NbBO4 (I41/a) / DD-r2SCANH with spin-orbit coupling / calculated band gap 4.28 eV
KLiPdSb2 (Cmcm) / r2SCAN+rVV10 / calculated band gap 0.37 eV
MgGa2Ge2O8 (P-3) / DD-r2SCANH with spin-orbit coupling / calculated band gap 6.33 eV
RbZn(CO3)F (P-6) / DD-r2SCANH with spin-orbit coupling / calculated band gap 8.86 eV
Si2B3O4N3 (P1) / DD-r2SCANH / calculated band gap 7.24 eV
CsNaAc2O4 (P3m1) / DFT-r2SCAN / calculated band gap 3.48 eV
HgIn2Se2 (P-3m1) / DFT-HSE06 / calculated band gap 1.06 eV
wurtz-stannite AgCd2GaSe4 / HSE06+D3 / calculated band gap 1.60 eV; vs experiment: band gap 1.7 eV (293 K, optical absorption edge)
Ca2AsCl (R-3m) / G0W0 with spin-orbit coupling / calculated band gap 2.60 eV
3R-CuInO2 / an optimally tuned hybrid with spin-orbit coupling / calculated band gap 2.28 eV
CsCdF3 (P63/mmc) / DFT-r2SCAN / calculated band gap 4.09 eV
Li2Pt3B (P4332) / DFT-r2SCAN / calculated band gap 0.00 eV; vs experiment: band gap 0 eV (a metal, no gap)